{"compound": "LiTi₂As₃", "space_group": "P-4m2", "method": "r²SCAN", "average volume per atom [Å^3/atom]": 16.3}
{"compound": "AgGaSe₂", "space_group": "Pmn2₁", "observed": "AgGaSe2 (I-42d): volume 24.26 Å³/atom (diffraction)", "method": "GGA-PBEsol", "average volume per atom [Å^3/atom]": 24.6}
{"compound": "La₂PtO₂", "space_group": "I4/mmm", "method": "SevenNet-l3i5 (machine-learned potential)", "remark": "without LO-TO splitting", "highest-frequency Γ mode without LO–TO splitting [cm⁻¹]": 433}
{"compound": "SiGeO4", "space_group": "P1", "system": "-0.5% biaxial strain in the (100) plane", "method": "r²SCAN", "average volume per atom [Å^3/atom]": 12.9}
{"compound": "δ-AuSn", "space_group": "P63/mmc", "system": "+2.4% biaxial strain in the (0001) plane, other dimensions held", "method": "GGA-PBEsol", "density of states N(E) averaged over approximately EF ± 0.2 eV [states/eV per atom]": 0.340, "⟨vF⟩ [10⁵ m/s]": 11.29, "direction-averaged in-plane stress σip (positive for tension) [GPa]": 4.128}
{"compound": "LaPt2CuSi2", "space_group": "P-3m1", "method": "r²SCAN", "average volume per atom [Å^3/atom]": 17.8}
{"compound": "Si₂TeS₃", "space_group": "C2", "method": "r²SCAN", "me* [mₑ]": 0.50}
{"compound": "InAl₂P₂Sb", "space_group": "Cm", "method": "MN15-L", "remark": "doubtful", "me* [mₑ]": 0.33}
{"compound": "NaLiBe₂Sb₂", "space_group": "P-3m1", "method": "AM05", "lowest optical phonon frequency at Γ (imaginary shown as negative) [cm⁻¹]": 47.68}
{"compound": "Cu3AuSn4Sb4", "space_group": "P-43m", "method": "HSE06", "heat of formation [eV atom⁻¹]": 0.05}
{"compound": "RbKCsRhH6", "space_group": "P3m1", "method": "GGA-PBEsol", "compression modulus [GPa]": 11}
{"compound": "SnMo₂S₅Se", "space_group": "Cm", "method": "r2SCAN+rVV10", "remark": "without LO-TO splitting", "highest-frequency Γ mode without LO–TO splitting [cm⁻¹]": 453}
{"compound": "Cs₂RbKF₄", "space_group": "P2/m", "method": "PET-MAD-S 1.6+D3(BJ) (machine-learned potential)", "remark": "without LO-TO splitting", "highest-frequency Γ mode without LO–TO splitting [cm⁻¹]": 251}
{"compound": "Ga₄AlP₅", "space_group": "I-4m2", "method": "GGA-PBEsol", "elastic tensor component C13 [GPa]": 61.49, "elastic tensor component C33 [GPa]": 132.7, "elastic tensor component C44 [GPa]": 65.19, "Poisson's ratio (Hill)": 0.249, "theoretical Vickers hardness (Hv, empirical model) [GPa]": 7.763, "aggregate compressional wave velocity VP [km s⁻¹]": 6.373}
{"compound": "TiRh₂In", "space_group": "Fm-3m", "system": "with the lattice vectors of MgRh₂In", "method": "MACE-MPA-0 (machine-learned potential)", "remark": "without LO-TO splitting", "highest-frequency Γ mode without LO–TO splitting [cm⁻¹]": 184}
{"compound": "MgCd₂HgSe₄", "space_group": "I-42m", "system": "biaxially strained by -1.2% in the (001) plane", "method": "LDA", "average volume per atom [Å^3/atom]": 27.1}
{"compound": "Mg₄IrCuGe₂", "space_group": "P-6m2", "method": "GGA-PBEsol", "theoretical Eg [eV]": 0.00}
{"compound": "cubic CaFeO₃", "method": "HSE12", "remark": "without LO-TO splitting", "highest-frequency Γ mode without LO–TO splitting [cm⁻¹]": 622}
{"compound": "Mg₂ZrO₄", "space_group": "Pbam", "method": "r²SCAN", "directional harmonic mean hole mass ⟨1/mh*⟩⁻¹ [mₑ]": 0.940}
{"compound": "Mg3ZnO4", "space_group": "C2/m", "system": "+1.6% biaxial strain in the (010) plane, other dimensions held", "method": "GGA-PBEsol", "theoretical minimum direct band gap [eV]": 3.363}
{"compound": "Hf₂MoAl₃", "space_group": "R-3m", "method": "PET-OMat-S (machine-learned potential)", "heat of formation [eV atom⁻¹]": -0.39}
{"compound": "Cs₂Mg₂PAs", "space_group": "P4mm", "method": "HSE06", "theoretical minimum direct band gap [eV]": 1.987}
{"compound": "Ga₄Te₃Se", "space_group": "P3m1", "system": "shear strain of +2.25% between the [0001] and [11-20] directions", "method": "MACE-MPA-0+D3(BJ) (machine-learned potential)", "lowest optical phonon frequency at Γ (imaginary shown as negative) [cm⁻¹]": 19.81}
{"compound": "Ga", "space_group": "Cmcm", "system": "P = 6 GPa", "method": "LDA+SOC", "density of states N(E) averaged over approximately EF ± 0.2 eV [states/eV per atom]": 0.333, "⟨vF⟩ [10⁵ m/s]": 14.18}